{"formula": "caesium hexafluoroantimonate", "sg": "R-3m", "observed": "CsSbF6 (R-3): refractive index = 1.4 (powder, at 589 nm, in the basal plane, grain immersion in white light), refractive index = 1.406 (powder, at 589 nm, along c, grain immersion in white light)", "xc": "r²SCAN shifted to the HSE06 gap", "real part of the refractive index at 589 nm with the electric field perpendicular to c": 1.43, "refractive index nc at 589 nm": 1.44}
{"formula": "Fr2RbH3", "sg": "I4/mmm", "xc": "r²SCAN+rVV10 shifted to the HSE06 gap", "real part of the refractive index at 589 nm with the electric field perpendicular to c": 1.84, "refractive index nc at 589 nm": 1.82}
{"formula": "YInI4", "sg": "C2/m", "xc": "r²SCAN+rVV10 shifted to the HSE06 gap", "refractive index (589 nm, nearly ⊥ bc plane)": 2.28, "refractive index for 589 nm light polarised parallel to the b-axis": 2.35, "n (λ = 589 nm, E at 7° to c)": 2.60}
{"formula": "LuBiO4", "sg": "P21/c", "xc": "r²SCAN shifted to the HSE06 gap", "n (λ = 589 nm, E at 36° to c)": 2.42, "refractive index for 589 nm light polarised parallel to the b-axis": 2.47, "589 nm refractive index along an indicatrix axis inclined at 43° to a": 2.53}
{"formula": "Li2Ba4Cd3P6", "sg": "Cmcm", "xc": "r²SCAN+rVV10 shifted to the HSE06 gap", "refractive index along the a axis at 589 nm": 3.64, "refractive index for 589 nm light polarised parallel to the b-axis": 3.89, "refractive index nc at 589 nm": 3.47}
{"formula": "C4H10Co2Cs2O12P4", "sg": "P2_1/c", "xc": "r²SCAN+rVV10 shifted to the HSE06 gap", "refractive index for 589 nm light polarised parallel to the b-axis": 1.58, "589 nm refractive index along an indicatrix axis inclined at 16° to a": 1.59, "n (λ = 589 nm, E at 27° to c)": 1.60}
{"formula": "C12H36AlCl3O6S6", "sg": "R-3", "xc": "r²SCAN+rVV10 shifted to the HSE06 gap", "real part of the refractive index at 589 nm with the electric field perpendicular to c": 1.66, "refractive index nc at 589 nm": 1.68}
{"formula": "Ba3CdNb2O9", "sg": "P-3m1", "xc": "r²SCAN shifted to the HSE06 gap", "real part of the refractive index at 589 nm with the electric field perpendicular to c": 2.16, "refractive index nc at 589 nm": 2.14}
{"formula": "Eu1 I1 Na2 O6", "sg": "P2_1/c", "xc": "r²SCAN shifted to the HSE06 gap", "n (λ = 589 nm, E at 10° to c)": 1.83, "refractive index (589 nm, nearly ⊥ bc plane)": 1.85, "refractive index for 589 nm light polarised parallel to the b-axis": 1.89}
{"formula": "K1 Ni3 O11 P3", "sg": "P2_1/c", "xc": "r²SCAN+U shifted to the HSE06 gap", "589 nm refractive index along an indicatrix axis inclined at 5° to a": 1.71, "refractive index at 589 nm nearly normal to the ab plane": 1.72, "refractive index for 589 nm light polarised parallel to the b-axis": 1.74}
{"formula": "Au1 Bi1 K1 Na1", "sg": "P2_1/m", "xc": "r²SCAN+rVV10 shifted to the HSE06 gap", "refractive index for 589 nm light polarised parallel to the b-axis": 3.33, "589 nm refractive index along an indicatrix axis inclined at 17° to a": 3.29, "n (λ = 589 nm, E at 32° to c)": 5.10}
{"formula": "Cu1 Hf1 S3 Tl1", "sg": "Cmcm", "xc": "r²SCAN shifted to the HSE06 gap", "refractive index along the a axis at 589 nm": 3.19, "refractive index for 589 nm light polarised parallel to the b-axis": 3.06, "refractive index nc at 589 nm": 3.41}